Simulation summary

With r²SCAN, we obtain for Ra2BaI3F3 in Cmme a heat of formation of -3.16 eV per atom. Calculations on Li2AlGe in Fm-3m with r²SCAN yield a volume of 15.1 Å3/atom. With PBEsol, we obtain for fluorite-type RhH2 a heat of formation of -0.07 eV per atom. Calculations on orthorhombic SnCl2 with r2SCAN+rVV10 yield a volume of 28.9 Å3/atom. Experiment gives it a volume of 26.49 Å³/atom (diffraction). Calculations on Na2ZnSiO4 in Pc with HSE06 yield a theoretical bandgap of 5.11 eV. With r2SCAN+rVV10, we obtain for Ba2InSbSe5 in Cmc21 a m*_DOS,e of 0.27 m_e, a m*_e along the lightest axis of 0.16 m_e, a m*_e along the heaviest axis of 0.52 m_e, an energy separation to the next conduction band at the CBM of 0.29 eV, a DOS effective mass m_d* for holes of 1.21 m_e and a smallest principal effective mass of holes of 0.43 m_e. Calculations on CsCd2Sb2 in I4/mmm with r²SCAN yield a magnetic moment per atom of 0.00 μB/atom. Calculations on BiB3S6 in P21/c with HSE06 yield a theoretical minimum direct band gap of 3.15 eV. With r2SCAN+rVV10, we obtain for ClOF3 in P-1 a volume of 14.2 Å3/atom. With r²SCAN, we obtain for Rb2Sr(TeO3)2 in R-3 a volume of 20.5 Å3/atom. Calculations on MgMoTe2Cl2 in P3m1 with r²SCAN yield a m*_DOS,e of 2.33 m_e, a m*_e along the lightest axis of 0.60 m_e, an energy separation to the next conduction band at the CBM of 0.92 eV, a DOS effective mass m_d* for holes of 2.57 m_e, a smallest principal effective mass of holes of 0.75 m_e and a splitting between the top two valence bands at the VBM of 1.86 eV. Calculations on CsLi(N3)2 in P21/c with HSE06 yield a theoretical bandgap of 5.85 eV. Calculations on rutile-type ZrO2 with r²SCAN yield a heat of formation of -3.69 eV per atom. Measurements on ZrO2 (phase not stated) find a formation enthalpy of -1097 kJ/mol (298 K). With r2SCAN+rVV10, we obtain for Sr3Sc2O5I2 in I213 a larger of the average electron and hole effective masses of 2.15 m_e and an average effective mass m* of the heavier charge carrier relative to that of the lighter one of 5.38. With r²SCAN, we obtain for Zr2BTe in P63/mmc a heat of formation of -0.94 eV per atom. With r²SCAN, we obtain for CaRe2O8 in P-3m1 (no spin) a crystallographic density D_x of 4.38 g/cm³ and a cohesive energy per atom of 5.79 eV per atom. When CaRe2O8 (phase not stated) is measured, the density is 4.94 g/cm³.